DFT results

1. monoclinic ZrSeTe (C2/m), uniaxial strain ε = -1.6% along [100]: HSE (remark: doubtful) theoretical band gap E_g 0.21 eV
2. tetragonal Cd₂GeSiBi₄ (I4̄): r²SCAN (remark: without LO-TO splitting) highest optical phonon frequency at Γ 288 cm⁻¹
3. orthorhombic HfTaAl (Ima2): r²SCAN density 11.58 g/cm³, mean nearest-neighbour distance 2.717 Å, cell parameter a 5.178 Å, unit-cell parameter b 6.553 Å, c-axis length 6.534 Å, mean distance between the aluminum site and the 10 closest atoms 2.756 Å
4. triclinic AgSO₄ (P1̄), (010) biaxial strain, ε_∥ = +3%, ε_⊥ = 0: PET-OMAD-S (machine-learned potential) (remark: without LO-TO splitting) highest optical phonon frequency at Γ 1067 cm⁻¹ [lab value: unstrained AgSO4 (beta, monoclinic CuSO4-related, P21/c): highest zone-centre phonon = 1184 cm⁻¹ (powder, Raman spectroscopy)]